Simulation summary

compound	symmetry	system	observed	functional	computed minimum direct energy gap [eV]
In₂Ga₅AlP₈	P3m1	-	-	PBEsol+D3	0.713
CaZnCl₄	-	nanosheet	-	HSE06@PBE	5.681
BaBrI	F4̄3m	external pressure of 2 GPa	BaBrI (Pnma) at ambient pressure: optical gap = 5.35 eV (exciton peak in VUV luminescence excitation spectrum)	DFT-PBEsol	3.935
wurtzite magnesium telluride	P6₃mc	-1.2% equibiaxial strain in (0001)	unstrained MgTe (β, wurtzite, P63mc): band gap = 3.49 eV (direct)	DFT-PBEsol	2.393
dibismuth tritelluride	-	nanosheet	-	WC	1.139
Cd₂Zn₃S₃Se₂	R3m	ε_[0001] = -1.5%, uniaxial	-	DFT (LDA)	1.407
SrGa₂As₂	P2₁/c	-1% equibiaxial strain in (001)	-	revPBE+D3(BJ)	1.327
Sr₂SnS₄	Ama2	ε_[100] = -2%, uniaxial	-	DFT-r2SCAN	3.050
B₄N₃P	P4̄3m	-	-	PBE0	3.683
LaScAl2O6	P-3m1	-	-	DFT-PBEsol	3.885
Cs₆AuCuO₂	P6̄m2	-1% equibiaxial strain in (0001)	-	PBE+D3	1.549
AsAl2BN4	Pm	-	-	PBEsol0	4.082